[RPBE] hcp Ru in P63/mmc: longitudinal speed of sound = 6.75 km/s, transverse speed of sound = 3.95 km/s, Debye temperature = 541 K [experiment: longitudinal speed of sound = 6530 m/s, transverse speed of sound = 3740 m/s (hcp), Debye temperature = 600 K (hexagonal, approximate)]
[HSE06 hybrid DFT] tetragonal germanium dioxide: volume = 9.3 Å³ per atom [experiment: volume = 9.21 Å³/atom (diffraction)]